| formula | symmetry | case | expt. | functional | remark | average volume per atom [A^3/atom] |
|---|---|---|---|---|---|---|
| MgIn₂O₄ | No. 64 | - | - | SevenNet-l3i5 (machine-learned potential) | - | 12.9 |
| TiN | No. 221 | - | TiN (Fm-3m): volume = 9.49 Å³/atom (diffraction) | DFT (r2SCAN) | - | 11.6 |
| AuPbAs | P213 | - | - | r2SCAN+SOC | - | 23.5 |
| LaIrSi₂ | No. 63 | - | - | DFT (r2SCAN) | - | 19.5 |
| Ta₂Sn₂S₇Se | No. 156 | at 1 gigapascals | - | r2SCAN+D3(BJ)-ATM+SOC | - | 21.1 |
| Ti₂CoAl₃ | No. 65 | - | - | MACE-MPA-0 (machine-learned potential) | - | 15.0 |
| Mg₆SnO₈ | No. 225 | +1.5% equibiaxial strain in (001) | - | DFT-PBEsol | - | 10.6 |
| C₄H₉N | No. 14 | - | volume = 8.26 Å³/atom (205 K, diffraction) | r2SCAN+rVV10 | - | 7.4 |
| SrPbH₂O₂ClBr | No. 156 | -0.8% uniaxial strain parallel to [112̄0] | - | hybrid DFT (HSE06) | - | 19.6 |
| In₃GaS₄Te₂ | No. 8 | - | - | PET-OMat-S (machine-learned potential) | - | 30.9 |
| PbHfO₃ | No. 46 | - | PbHfO3 (Pbam): volume = 13.97 Å³/atom (diffraction) | DFT (r2SCAN) | - | 15.0 |
| half-Heusler TiNiGe | F-43m | - | - | DFT (LDA) | - | 14.2 |
| InGa₆P₅As₂ | No. 160 | - | - | GFN1-xTB (tight binding) | - | 23.1 |
| Ag₂CdPbO₄ | No. 10 | - | - | DFT-PBEsol | doubtful: it relaxed to a cell whose proportions differ from the given one's by over 8% | 13.9 |
| Ba₃Ag₃Cd₂InGe₆ | No. 22 | - | - | DFT (r2SCAN) | - | 24.1 |
| Nb₆C | No. 162 | - | - | hybrid DFT (HSE06) | - | 16.7 |
| In₃Al₂B₂N₇ | No. 107 | at 9 gigapascals | - | DFT (r2SCAN) | - | 9.7 |
| ZnIn₃AsSe₄ | No. 1 | P1 ordered phase, 50% dissimilar pairs | - | DFT (r2SCAN) | - | 28.0 |
| MgHgZnS₃ | No. 44 | - | - | DFT (r2SCAN) | - | 22.6 |
| CuGa2PS2 | I-4m2 | +4.5% uniaxial strain along [001] | - | DFT (r2SCAN) | - | 19.5 |
| Al4C2SSe | I-4 | - | - | PET-OMat-S+D3(BJ) (machine-learned potential) | - | 15.7 |
| Sn₄Ge₂Se₃Te₃ | No. 10 | +0.5% equibiaxial strain in (001) | - | DFT (LDA) | - | 26.5 |
| La2CuAu3Pb4 | P-4m2 | - | - | PET-MAD-S 1.6 (machine-learned potential) | - | 25.6 |
| TaNb₂VN₄ | No. 25 | at 9 gigapascals | - | WC | - | 10.0 |